## Li<sub>7</sub>AsO<sub>2</sub>(310) (Fd-3m, #227)
r2SCAN meta-GGA results
remark: perhaps lowered by a distortion
surface energy γ: 0.49 J/m^2

## Zr<sub>2</sub>HfN<sub>4</sub>(001) (I-42d, #122)
r2SCAN meta-GGA results
remark: may be polar
surface energy γ: 2.03 J/m^2

## KCoGa6 (P4/mmm)
r2SCAN+rVV10 results
rigidity modulus: 30 GPa
E: 77 GPa

## Ni<sub>3</sub>Mn<sub>2</sub>Si(10-10) (P6<sub>3</sub>/mmc, #194)
r2SCAN meta-GGA results
work function φ: 4.34 eV

## Mo<sub>4</sub>Y<sub>2</sub>O<sub>15</sub> (P2<sub>1</sub>/c, #14)
HSE06 hybrid DFT results
calculated bandgap energy: 4.80 eV
experiment: band gap = 3.5 eV (monoclinic, powder, UV-vis diffuse reflectance)

## Mg13BeSn13SiP28 (P1)
r2SCANh results
mass density: 3.39 g/cc
signed distance to the hull of all other phases (positive above): 14 meV/atom

## NbTaTi<sub>2</sub>C<sub>4</sub>(121) (P2/c, #13)
r2SCAN meta-GGA results
work function φ: 3.65 eV

## ZnHgAs<sub>4</sub> (P2<sub>1</sub>/c, #14)
HSE06 hybrid DFT results
calculated bandgap energy: 0.48 eV

## Ga<sub>15</sub>Cu<sub>4</sub>LiAs<sub>10</sub>S<sub>10</sub> (P-4, #81)
r2SCAN meta-GGA results
mass density: 4.75 g/cc
signed distance to the hull of all other phases (positive above): 34 meV/atom
atomization energy per atom: 3.53 eV/atom

## SrCa(O2)2 (C2)
r2SCAN meta-GGA results
bulk elastic modulus: 86 GPa

## MgRaCl<sub>4</sub> (I4<sub>1</sub>/a, #88)
r2SCAN+rVV10 results
mass density: 3.65 g/cc
signed distance to the hull of all other phases (positive above): 43 meV/atom
atomization energy per atom: 3.99 eV/atom

## Y<sub>4</sub>SrSi<sub>3</sub>O<sub>13</sub> (P6<sub>3</sub>, #173)
r2SCAN meta-GGA results
mass density: 4.66 g/cc
signed distance to the hull of all other phases (positive above): -7 meV/atom
atomization energy per atom: 6.87 eV/atom

## Sr<sub>4</sub>Ba<sub>2</sub>C<sub>9</sub> (C2/m, #12)
r2SCAN meta-GGA results
enthalpy of formation: -0.15 eV/atom

## Mo<sub>4</sub>Ti<sub>3</sub>Zr<sub>3</sub>Te<sub>3</sub>Se<sub>7</sub>S<sub>10</sub> (P1, #1)
r2SCAN+rVV10 results
mass density: 5.02 g/cc
signed distance to the hull of all other phases (positive above): 24 meV/atom
atomization energy per atom: 5.00 eV/atom
DOS at E<sub>F</sub>: 0.13 per eV per atom

## NaMgAlB26C6N20 (P3), (0001) surface
r2SCAN meta-GGA results
surface energy γ: 0.10 J/m^2

## RhInLi<sub>2</sub>F<sub>8</sub> (P2<sub>1</sub>2<sub>1</sub>2, #18)
HSE06 hybrid DFT results
calculated bandgap energy: 3.45 eV

## Mg<sub>2</sub>Pt<sub>3</sub>O<sub>10</sub>H<sub>4</sub> (R-3, #148)
r2SCAN meta-GGA results
rigidity modulus: 27 GPa
E: 69 GPa

## Bi<sub>3</sub>LaK<sub>3</sub>CsS<sub>8</sub> (R32, #155)
r2SCAN meta-GGA results
magnetic moment per atom: 0.00 μ_B/atom

## ZrAl<sub>2</sub>Te<sub>4</sub> (R3m, #160)
rev-vdW-DF2 results
volume: 29.9 Å3/atom

## BaSi2O5 (P21/c)
r2SCAN meta-GGA results
calculated bandgap energy: 5.48 eV

## In14NbTe14 (P-1), (100) surface
r2SCAN+rVV10 results
remark: may be polar
surface energy γ: 0.29 J/m^2

## tetragonal VLaO<sub>4</sub>
r2SCAN meta-GGA results
bulk elastic modulus: 115 GPa
experiment: VLaO4 (I41/amd): bulk modulus = 93 GPa (nanostructure, high-pressure XRD)

## Li4CuGa2SbS8 (P-42m)
PBE0 results
magnetic moment per atom: 0.00 μ_B/atom

## karrooite (Ti<sub>2</sub>MgO<sub>5</sub>) (Cmcm, #63)
r2SCAN meta-GGA results
bulk elastic modulus: 178 GPa
experiment: bulk modulus = 158 GPa (karrooite (pseudobrookite type), disordered cations, K' fixed at 4, high-pressure X-ray diffraction)